Computed values

At the GAM level, the Cs$_{2}$NiPo$_{2}$ (010) surface (Immm) (12.6 Å film) shows a calculated electronic band gap of 0.00 eV.
At the DFT (PBEsol) level, La4Co2ZnCd2 (Pm) shows a calculated electronic band gap of 0.00 eV.
At the hybrid DFT (HSE06) level, the Sr$_{2}$NiCu$_{3}$Si$_{2}$ (11-20) surface (P3m1) (6.1 Å film) shows a calculated electronic band gap of 0.00 eV.
At the DFT (r2SCAN) level, RuSb (Pnma) shows a calculated electronic band gap of 0.00 eV. When it is measured, the band gap is 0 eV (a metal, no gap).